Computed values

crystal & symmetry & functional & remark & K/μ & v_l [km/s] & transverse sound velocity [km/s] & average speed of sound [km/s] & θ_Debye [K] & κ_L,min [W m⁻¹ K⁻¹] & expt. \\
\hline
HfTi2Zn3 & P-3m1 & r2SCAN meta-GGA & metallic, and in good metals electrons carry most of the heat & 2.28 & 4.94 & 2.60 & 2.91 & 343 & 0.89 & - \\
Na2BaPa2O7 & I4/mmm & r2SCAN meta-GGA & - & 1.93 & 4.84 & 2.68 & 2.98 & 350 & 0.88 & - \\
TiGa2 & Cmmm & r2SCAN meta-GGA & metallic, and in good metals electrons carry most of the heat & 1.55 & 5.65 & 3.33 & 3.69 & 442 & 1.1 & - \\
ZnBeTe2 & Pna21 & r2SCAN+rVV10 & - & 1.73 & 4.27 & 2.44 & 2.71 & 276 & 0.59 & - \\
C4H14CdCl4N2 & P21/c & r2SCAN+rVV10 & - & 2.67 & 4.13 & 2.06 & 2.31 & 315 & 0.96 & - \\
Mg2Ni3Ga & P63/mmc & r2SCAN meta-GGA & metallic, and in good metals electrons carry most of the heat & 1.91 & 5.94 & 3.30 & 3.67 & 460 & 1.2 & - \\
cubic cesium manganese chloride & - & r2SCAN+U+rVV10 & - & 1.73 & 4.25 & 2.43 & 2.70 & 269 & 0.57 & - \\
Pd5InSi & P4/mmm & r2SCAN meta-GGA & metallic, and in good metals electrons carry most of the heat & 2.87 & 4.90 & 2.39 & 2.69 & 320 & 0.86 & - \\
Cu3(SeO3)2Cl2 & P-1 & r2SCAN meta-GGA & - & 2.15 & 3.83 & 2.05 & 2.29 & 272 & 0.70 & - \\
Cs2GeSe2S & C2/m & r2SCAN+rVV10 & - & 2.26 & 2.49 & 1.31 & 1.47 & 132 & 0.26 & - \\
Mn5Co6Al & Cmmm & r2SCAN meta-GGA & metallic, and in good metals electrons carry most of the heat & 1.62 & 6.84 & 3.98 & 4.41 & 583 & 1.6 & - \\
Y2MgSnC & P4/mmm & r2SCAN meta-GGA & metallic, and in good metals electrons carry most of the heat & 1.20 & 5.88 & 3.69 & 4.06 & 435 & 0.96 & - \\
Cu4Mo5O17 & P-1 & r2SCAN meta-GGA & - & 2.58 & 4.93 & 2.49 & 2.79 & 363 & 1.1 & - \\
A15 Cr3Ir & - & r2SCAN meta-GGA & metallic, and in good metals electrons carry most of the heat & 1.58 & 5.32 & 3.11 & 3.45 & 436 & 1.2 & Debye temperature 449 K (calorimetric, specific heat) \\
NiPd4Al & Cmmm & r2SCAN meta-GGA & metallic, and in good metals electrons carry most of the heat & 2.93 & 5.03 & 2.44 & 2.74 & 339 & 0.95 & - \\
SrLaPt2Zn2 & P-3m1 & r2SCAN meta-GGA & metallic, and in good metals electrons carry most of the heat & 6.44 & 3.09 & 1.11 & 1.26 & 132 & 0.36 & - \\
Mn5As & Cmmm & r2SCAN meta-GGA & metallic, and in good metals electrons carry most of the heat & 1.50 & 4.62 & 2.74 & 3.04 & 372 & 0.95 & - \\
NdOs4B4 & P42/n & r2SCAN meta-GGA & metallic, and in good metals electrons carry most of the heat & 2.38 & 5.56 & 2.89 & 3.23 & 411 & 1.2 & - \\
La2Mg3Ni2Zn & Cm & r2SCAN meta-GGA & metallic, and in good metals electrons carry most of the heat & 2.82 & 4.05 & 1.99 & 2.23 & 241 & 0.58 & - \\
ScVGe & I4/mmm & r2SCAN meta-GGA & metallic, and in good metals electrons carry most of the heat & 1.65 & 5.78 & 3.35 & 3.71 & 424 & 1.0 & - \\
YMgPt2Al2 & P-3m1 & r2SCAN meta-GGA & metallic, and in good metals electrons carry most of the heat & 2.57 & 4.45 & 2.25 & 2.53 & 286 & 0.72 & - \\
CsKNaBi & P-3m1 & r2SCAN+rVV10 & - & 1.53 & 2.49 & 1.47 & 1.63 & 139 & 0.25 & - \\
Sc3RuAu2 & P4/mmm & r2SCAN meta-GGA & metallic, and in good metals electrons carry most of the heat & 2.78 & 4.44 & 2.19 & 2.46 & 278 & 0.71 & - \\
Sc5AgIn4 & P4/mmm & r2SCAN meta-GGA & metallic, and in good metals electrons carry most of the heat & 2.25 & 4.42 & 2.34 & 2.61 & 278 & 0.65 & - \\
PrRh6Ge4 & P-6m2 & r2SCAN meta-GGA & metallic, and in good metals electrons carry most of the heat & 2.29 & 5.49 & 2.88 & 3.22 & 384 & 1.0 & - \\
NbPd2Pt2 & C2/m & r2SCAN meta-GGA & metallic, and in good metals electrons carry most of the heat & 2.77 & 4.82 & 2.38 & 2.67 & 319 & 0.86 & - \\
PdTiO4 & I41md & r2SCAN meta-GGA & - & 2.75 & 7.69 & 3.81 & 4.27 & 580 & 1.8 & - \\
InSnSe2 & R-3m & r2SCAN+rVV10 & metallic, and in good metals electrons carry most of the heat & 3.05 & 3.64 & 1.74 & 1.95 & 197 & 0.45 & - \\
Ag2SnTe3 & Fdd2 & r2SCAN+rVV10 & - & 3.53 & 3.10 & 1.41 & 1.58 & 147 & 0.32 & - \\
Sc4CoGa12 & Im-3m & r2SCAN meta-GGA & metallic, and in good metals electrons carry most of the heat & 1.67 & 5.20 & 3.00 & 3.33 & 390 & 0.96 & - \\
Re4Al11 & P-1 & r2SCAN meta-GGA & metallic, and in good metals electrons carry most of the heat & 1.66 & 6.15 & 3.55 & 3.95 & 476 & 1.2 & - \\
FeNi3Al4 & P4/mmm & r2SCAN meta-GGA & metallic, and in good metals electrons carry most of the heat & 1.91 & 6.71 & 3.73 & 4.15 & 540 & 1.5 & - \\